DFT results

Mn3GaC (Cmcm) by r²SCAN -> volume per atom 11.8 A^3/atom; vs measured: Mn3GaC (Pm-3m): volume 11.83 Å³/atom (diffraction)
YCuO3 (P63/mmc) by r2SCAN+U -> calculated density 5.43 g/cm^3, formation energy ΔEcp relative to the most competing phases 110 meV atom⁻¹, electronic DOS g(EF) 0.10 per eV per atom
Ba2Cu3O5 (Cmmm) by r2SCAN+U -> volume per atom 15.0 A^3/atom
NbFe2 (Fd-3m) by r²SCAN -> rigidity modulus 90 GPa, modulus of elasticity 231 GPa
RbPtGa6 (P4/mmm), (111) surface plane by r²SCAN -> work function 3.05 eV
GdIn12Al3F24 (Fmmm) by HSEsol (remark: the magnetic order is undecided) -> magnetic moment 0.17 μ_B/atom
chalcopyrite CuGaSe2 (I-42d) by r²SCAN -> minimum site-exchange energy of two unlike atoms 1.01 eV
Cs2AgVS4 (Fddd) by r2SCAN+rVV10 -> volume per atom 29.8 A^3/atom; vs measured: volume 30.87 Å³/atom (diffraction)
CsTa9W4GaBi4 (Pmmm) by r²SCAN -> smallest principal value of the plasma frequency tensor 0.15 eV, ħω_p (largest principal component) 2.24 eV, plasma frequency for light polarized along a 2.21 eV, intraband plasma frequency for b-axis polarisation 2.24 eV, c-axis plasma energy ħω_p 0.15 eV, √⟨v_F²⟩ 3.29 10⁵ m/s
Cs6Cu12ScTi2Mo2ReTe8Se12S4 (Pm) by HSE -> computed energy band gap 0.49 eV
BaCaMg2Nb2N6 (Pmmn) by r²SCAN -> calculated density 4.85 g/cm^3, formation energy ΔEcp relative to the most competing phases 67 meV atom⁻¹, cohesive energy (E_coh) 5.31 eV per atom
Hf6In3C4 (P-6m2), (0001) surface plane by r²SCAN -> work function 4.23 eV
Cu2SO4 (Fddd), (001) surface, on: cation by r²SCAN -> CO adsorption energy at a metal or metalloid cation site -0.68 eV, H2O adsorption energy at a metal or metalloid cation site -0.40 eV, cation-site adsorption energy of CO relative to that of H2O -0.27 eV
KVN2 (C2/c) by r2SCAN+rVV10 -> bulk modulus K 37 GPa
Ba12HgPt5O18 (P-1), (231) surface plane by r²SCAN -> E_surf 0.64 J m-2
CsKAl6O4N4 (I-42d) by r2SCAN+rVV10 -> calculated density 3.84 g/cm^3, formation energy ΔEcp relative to the most competing phases 147 meV atom⁻¹, cohesive energy (E_coh) 5.54 eV per atom
CaPt3Al2 (P6/mmm) by r²SCAN -> bulk modulus K 147 GPa
Fe5SiB2 (I4/mcm) by r²SCAN -> magnetic moment 1.41 μ_B/atom; vs measured: saturation moment per atom 1.133 μB (tetragonal Cr5B3 type, ceramic, 5 K, SQUID magnetometry)
La3SbN (Pnma) by r²SCAN (remark: the magnetic order is undecided) -> magnetic moment 0.10 μ_B/atom
Y4Hf5N10 (R-3m) by GGA-PBEsol -> magnetic moment 0.00 μ_B/atom
KW2O6 (Cmmm) by r²SCAN -> ΔEf -2.30 eV per atom
Hf6Ga3Ge6SiTe2 (Imm2) by r2SCAN+rVV10 -> rigidity modulus 64 GPa, modulus of elasticity 158 GPa
InAl2As3 (Cmc21) by r²SCAN -> bulk modulus K 70 GPa
LaCoO3 (Pnma) by HSE -> ΔEf -2.44 eV per atom; vs measured: LaCoO3 (R-3c): formation enthalpy -1232 kJ/mol (powder, 298.15 K, acid solution calorimetry)
Ni4Pd2In2N (P4/mmm) by r²SCAN -> calculated density 9.83 g/cm^3, formation energy ΔEcp relative to the most competing phases 52 meV atom⁻¹, cohesive energy (E_coh) 4.26 eV per atom, electronic DOS g(EF) 0.47 per eV per atom
Lu2SiO4(O2) (C2/c) by r²SCAN -> computed energy band gap 4.51 eV
BaSc12S14 (P4/mmm) by r²SCAN -> bulk modulus K 83 GPa
Sc2WC2Br (P-6m2) by r²SCAN -> ΔEf -0.74 eV per atom
Pd4Pb (I4/m) by r²SCAN -> magnetic moment 0.00 μ_B/atom
LiCuMg2Te3 (Cmcm) by r²SCAN -> magnetic moment 0.00 μ_B/atom
Na2Li8O5 (I4/mmm) by r²SCAN -> bulk modulus K 80 GPa
Zn2SeS (Pna21) by r²SCAN -> volume per atom 21.1 A^3/atom